DFT results

## cubic Cs₂FeCdC₆N₆ [Fm3̄m]
HSE06 results
calculated smallest direct gap: 5.795 eV

## PbAl2TiO6 [P4/mmm], at 10 GPa
HSE06 results
calculated smallest direct gap: 1.835 eV

## rhombohedral Sr₃Bi₂O₈ [R3̄m], in the Sr₃V₂O₈ lattice
PBE0 results
calculated smallest direct gap: 3.466 eV

## orthorhombic HgZn₂S₂Se [Imm2]
HSE06@PBE results
calculated smallest direct gap: 1.562 eV

## pyrite FeS2 [Pa-3]
HSEsol results
calculated smallest direct gap: 1.805 eV

## trigonal K₃TaSb₂O₉ [P3̄m1]
PBE0@PBE results
calculated smallest direct gap: 4.451 eV

## trigonal LaYO₃ [P3̄m1]
AM05 results
calculated smallest direct gap: 3.936 eV

## wurtzite GaN [P6₃mc], +3% (112̄0) biaxial strain
PBE+D3 results
calculated smallest direct gap: 1.248 eV
experimental value: unstrained GaN (P63mc): band gap 3.4 eV (bulk)

## 4H-ZnS [P63mc], +3.6% biaxial strain in the (0001) plane
LDA results
calculated smallest direct gap: 2.000 eV
experimental value: unstrained ZnS (4H, P63mc): band gap 3.85 eV

## cubic NaI [Fm3̄m]
r2SCAN results
calculated smallest direct gap: 4.448 eV
experimental value: band gap 5.9 eV (at an uncertain temperature)

## tetragonal Ba₂TiSnO₆ [P4/mmm]
HSE06 results
calculated smallest direct gap: 3.278 eV

## tetragonal TiWO₅ [I4mm]
GW (G0W0 from PBEsol) results
calculated smallest direct gap: 2.023 eV